Formula & Space group & Method & E_f [eV/atom] & measured \\
\hline
Be2PN3 & Cmc21 & r²SCAN & -1.16 & - \\
Sc2Os12P7 & P-6 & r²SCAN & -0.43 & - \\
Ba3Si2As4 & C2/c & r²SCAN & -1.00 & - \\
Sc3TaN4 & Cmmm & GGA-PBEsol & -1.95 & - \\
Fe5Pd7 & C2/m & r²SCAN & -0.11 & - \\
NiTeO4 & P2/c & r²SCAN+U & -1.21 & - \\
MgNb2O6 & Pnma & HSE & -2.75 & MgNb2O6 (Pbcn): formation enthalpy = -2576 kJ/mol (powder, DSC heat of reaction of MgO with Nb2O5) \\
GeTe & Cmcm & r²SCAN+D4 & -0.02 & GeTe (R3m): formation enthalpy = -33.4 kJ/mol, or -0.173 eV/atom (298 K) \\
Cu2InAlS4 & I-4 & r²SCAN+rVV10 & -0.80 & - \\
Sc2SbS & P63/mmc & r²SCAN & -1.58 & - \\
Ca6RuO8 & Fm-3m & r²SCAN & -2.83 & - \\
Rb2VF5 & P4/mmm & r²SCAN & -3.21 & - \\